Computed values

According to DFT (PBEsol), AlIn₂As₃ (space group #44) has a lowest optical-branch frequency at the BZ center (negative for an imaginary mode) of 50.19 1/cm. According to PET-OMat-S (machine-learned potential), Zn₂LaSrSi₂ (space group #15) has a transverse elastic wave velocity in the polycrystal of 3.090 km s⁻¹ and a Debye temperature Θ_D from the average sound velocity of 355.7 K. According to N12, Hg₄Cd₂S₃Se₃ (space group #8) (-2.4% biaxial strain parallel to (100)) has an average volume per atom of 26.8 Å3/atom. At the r2SCAN+D3(BJ)-ATM level, C₉H₇N₅ (space group #2) shows an average volume per atom of 10.1 Å3/atom. In the lab, it shows a volume of 10.68 Å³/atom (293 K, diffraction). At the DFT (PBEsol) level, WIrNi4 (space group F-43m) (-0.5% biaxial strain in the (001) plane) shows a DOS within ~0.2 eV of E_F of 1.046 states/eV per atom, an elastic strain energy of 0.995 meV per atom and a direction-averaged in-plane stress σ_ip (positive for tension) of -2.644 GPa. According to hybrid DFT (HSE06), Zn₂Pb₃S₂Te₃ (space group #8) has a calculated lowest direct bandgap of 1.163 eV. According to EAM (force field), CoNi4Al5 (space group P3m1) (remark: doubtful: it relaxed to a cell whose proportions differ from the given one's by over 8%) has an incompressibility of 69 GPa. According to PET-MAD-S 1.6 (machine-learned potential), Al₃InP₃Sb (space group #25) has an incompressibility of 67 GPa. According to DFT (r2SCAN), In₂AgPSe₂ (space group #119) has a directional harmonic mean hole mass ⟨1/m_h*⟩⁻¹ of 0.139 m₀. According to MS0, MoPt (space group Pmma) (-1% uniaxial strain along [100]) has a DOS within ~0.2 eV of E_F of 0.598 states/eV per atom, a Fermi-surface average of v_F of 4.188 10⁵ m/s, an elastic strain energy of 2.631 meV per atom and a σ_uniaxial (tensile > 0) of -5.692 GPa. At the DFT (r2SCAN) level, Al₃Sb₂As (space group #63) (uniaxially strained by +2.4% along [001], zero transverse strain) shows a mean nearest-neighbour distance of 2.718 angstrom, a shortest As–X distance (X in the first shell) of 2.618 angstrom and a maximum first-shell bond length around arsenic of 2.794 angstrom. According to PET-MAD-S 1.6+D3(BJ) (machine-learned potential), ZnMgSSe (space group #6) (-1.6% biaxial strain parallel to (001)) has an elastic strain energy of 4.063 meV per atom and a direction-averaged in-plane stress σ_ip (positive for tension) of -1.828 GPa. At the SevenNet-0 (machine-learned potential) level, Co₃Pt₂ (space group #164) shows a lowest optical-branch frequency at the BZ center (negative for an imaginary mode) of 24.94 1/cm. According to DFT (r2SCAN), Fe₃ScCa₂O₈ (space group #8) has an average volume per atom of 11.0 Å3/atom. At the hybrid DFT (HSE06) level, InRh₂Pu₂ (space group #127) ([110]–[001] shear strain: +4.5%) shows a calculated band-gap energy of 0.00 eV. According to DFT (PBEsol), ordered Co₂Si₀.₅Ge₀.₅ (space group #26) has a magnetic moment of 0.18 μB per atom. At the DFT (r2SCAN) level, 4H-germanium carbide (space group #186) (-1.5% strain applied along the [0001] axis) shows a strain averaged over the two transverse directions of 0.152 %. According to DFT (LDA), Au₂Li (space group #227) has an average volume per atom of 18.6 Å3/atom. According to rVV10, Al₄Te₂SeS (space group #160) (remark: without LO-TO splitting) has a highest optical phonon frequency at Γ of 431 1/cm. At the DFT (r2SCAN) level, Mg4Sn3S7 (space group Imm2) (at 1 GPa) shows a calculated band-gap energy of 0.36 eV. According to hybrid DFT (HSE06), AlAu₆Zr (space group #123) has an average volume per atom of 17.8 Å3/atom. At the hybrid DFT (HSE06) level, scheelite-type calcium molybdate (space group #88) shows an average volume per atom of 13.2 Å3/atom. In experiments on it, the volume is 12.99 Å³/atom (298 K, diffraction). According to DFT (r2SCAN), Zn₂Hg₂MgSe₅ (space group #160) has an average volume per atom of 26.1 Å3/atom. At the DFT (PBEsol) level, Ga₂Al₂P₃As (space group #156) shows an average volume per atom of 20.9 Å3/atom.